Calculated properties

Crystal; Symmetry; Functional; Volume [Å³ per atom]; expt.
NaCl-type lithium hydride; -; r²SCAN; 8.0; volume 8.16 Å³/atom (diffraction)
PdIrRu; P3m1, no. 156; r²SCAN; 14.2; -
Fr2NaNpCl6; Fm-3m; r2SCAN+U; 33.3; -
MoTlNa2F6; P21/c, no. 14; r2SCAN+U; 15.6; -
Y4W2Zn3C3; C2/c; r²SCAN; 17.3; -
NpNaRbCl5; C2/c, no. 15; r2SCAN+rVV10; 32.4; -
MnRb2CsH6; Fm-3m, no. 225; r²SCAN; 17.7; -
Au4Ag2Mg3; C2/c, no. 15; r²SCAN; 17.6; -
Rh6Cr5Sb; C2/m, no. 12; r²SCAN; 14.2; -
UCeO5; C2/c, no. 15; r²SCAN; 16.1; -
La2AgGa3; Fmmm; r²SCAN; 24.2; -
KLiSnF4; P21/m; r²SCAN; 17.1; -
Sr2BiSnS5; Cmc21; r2SCAN+rVV10; 25.5; -
Al3Pd2Sr2; C2/m, no. 12; r²SCAN; 22.6; -
Pd9Nb2Y; P4/mmm, no. 123; r²SCAN; 15.9; -
scheelite-type UGeO4; -; r2SCAN+U; 12.2; volume 12.09 Å³/atom (diffraction)
ordered SrIn0.5Al0.5; P4/mmm, no. 123; r²SCAN; 32.1; -
Rh4WMg3; I4/mmm, no. 139; r²SCAN; 14.7; -
Ac2ONF; P3m1; r²SCAN; 19.1; -
CuPd6Cr; P4/mmm, no. 123; r²SCAN; 14.4; -
TiMgCs2Te4; Fddd, no. 70; r2SCAN+rVV10; 41.2; -
Sr2CuAl2; Immm; r²SCAN; 26.2; -
ZrPdPt4; C2/m; r²SCAN; 16.0; -
Ga2MoTa3C2; P3m1, no. 156; r²SCAN; 13.9; -
Y2SnSe; I41/amd; r2SCAN+rVV10; 27.0; -
ordered Mg1.5Zn0.5Pd; P4/mmm, no. 123; r²SCAN; 16.2; -
PdV2Se4S2; C2/m; r2SCAN+rVV10; 19.3; -
VCs6Cl8; Fm-3m, no. 225; r2SCAN+U+rVV10; 40.8; -
AlGaIrNi; P4mm, no. 99; r²SCAN; 12.8; -
PbY2Br2; R-3m; r2SCAN+rVV10; 31.3; -
La2CuPN; P21/m; r²SCAN; 20.1; -
Hf2YCa3As6; C2/m, no. 12; r²SCAN; 23.7; -